Computed values

Sc₆MoO₁₂ in #148 by HSE06 → V/N 11.2 Å³/atom
L12 HfPt3 in Pm-3m by OFR2 → V/N 15.8 Å³/atom; vs observed: HfPt3 (P63/mmc): volume 15.83 Å³/atom (diffraction)
FeCu₂Al₄ in #166, R-3m order with 100% unlike pairs by r²SCAN → V/N 13.5 Å³/atom
V₄CrNi₃ in #123 by PBEsol → V/N 11.8 Å³/atom
Ga5AlP4Sb2 in P3m1 by MS1 → V/N 23.2 Å³/atom
MgNi₂Te₃ in #182 by PBEsol+SOC → V/N 20.1 Å³/atom
Mn₆FeInO₂ in #225 by PBEsol → V/N 12.0 Å³/atom
In3Al2P3As2 in R3m by PET-OMAD-S (machine-learned potential) → V/N 24.4 Å³/atom
Fe3Co4Ni5 in Pmm2 by PBEsol → V/N 10.6 Å³/atom
Pd₃Pb₄ in #12 by SevenNet-0 (machine-learned potential) → V/N 24.0 Å³/atom
Al₂GeS in #122, at 6 GPa by PBEsol → V/N 20.3 Å³/atom
Hf₂Pt₂S₃Se₅ in #156 by r²SCAN+D3(BJ) → V/N 22.4 Å³/atom
RuAsP in #10 by HSE06 → V/N 15.4 Å³/atom
VSn₂ in #181 by r²SCAN → V/N 19.7 Å³/atom; vs observed: VSn2 (Fddd): volume 20.24 Å³/atom (diffraction)
ZrVSb in #139 by rSCAN → V/N 19.5 Å³/atom
BaTiAs₂O₈ in #147, +4.5% biaxial strain in the (0001) plane by MACE-MPA-0 (machine-learned potential) → V/N 15.7 Å³/atom